Simulation summary

Crystal; Space group; Case; Functional; Remark; Result; measured
chalcopyrite cadmium silicon diarsenide; -; -; DFT (PBEsol); -; atomic volume 23.7 A^3/atom; -
GaVTe4; P2/m; neutral Ga-on-Te antisite (next to 1 Ga and 2 V), 24-atom cell, from the pure elements; optB88-vdW; doubtful: it includes the strain energy of another functional's geometry; energy of formation 0.77 eV; -
(110)-oriented orthorhombic Fe2Ni surface; Cmme; 4.6 Å slab; DFT-LDA; -; "DOS near E_F (about ±0.2 eV) 1.300 states/eV per atom; near-E_F spin polarization -39.00 %; maximum atom-resolved spin moment 2.799 μB"; -
Ba2ZrS4; I4/mmm; (100) surface, 9.9 Å film; DFT (PBEsol); -; VBM depth below vacuum 4.60 eV; -
HfTiC2; R-3m; neutral N interstitial, 28-atom cell; DFT (PBEsol); -; DOS near E_F (about ±0.4 eV) 0.211 states/eV per atom; -
trigonal NbMoS3Se; P3m1; -; DFT (r2SCAN); doubtful; DOS near E_F (about ±0.4 eV) 0.357 states/eV per atom; -
orthorhombic NaBiS2 (sodium bismuth disulfide); Fdd2; (010) surface plane, 8.8 Å slab; DFT (r2SCAN); -; electron affinity χ 3.73 eV; -
AgCuSn; I4/mmm; -; DFT-LDA; -; DOS near E_F (about ±0.2 eV) 0.316 states/eV per atom; -
Sn3Ge2SiN8; Pm; -; revPBE+D3(BJ); doubtful: it includes the strain energy of another functional's geometry; formation enthalpy 0.01 eV/atom; -
ScAlN2; Pmmn; (010) surface, 6.5 Å film; DFT (PBEsol); -; electron affinity χ 2.89 eV; -
(11-20)-oriented trigonal WMo2 surface; P-3m1; 4.5 Å slab; DFT (PBE); -; calculated E_g 0.00 eV; -
GeNiSi; F-43m; -; DFT (PBEsol); -; "lattice constant a 5.537 Å; density ρ 6.237 g cm⁻³; mean distance to the closest neighbouring atom 2.398 Å; shortest interatomic distance d_min 2.398 Å"; -
CdTe (cadmium(II) telluride); -; (110) surface plane, 9.3 Å slab; DFT (PBE); -; VBM depth below vacuum 5.32 eV; ionisation energy = 5.8 eV ((110) face)
In2Si2O7; C2/m; (110) surface, 5.2 Å film; SevenNet-0 (machine-learned potential); -; surface formation energy 0.80 J/m2; -
InGa3As4; P-43m; neutral In vacancy, 32-atom cell, from the pure elements; PET-OMat-S (machine-learned potential); -; energy of formation 2.76 eV; -
monoclinic YNbO4 (yttrium orthoniobate); P21; (100) surface plane, 15.3 Å slab; DFT (r2SCAN); -; calculated E_g 3.14 eV; bulk YNbO4 (C2/c): optical gap = 4.3 eV (luminescence excitation spectrum)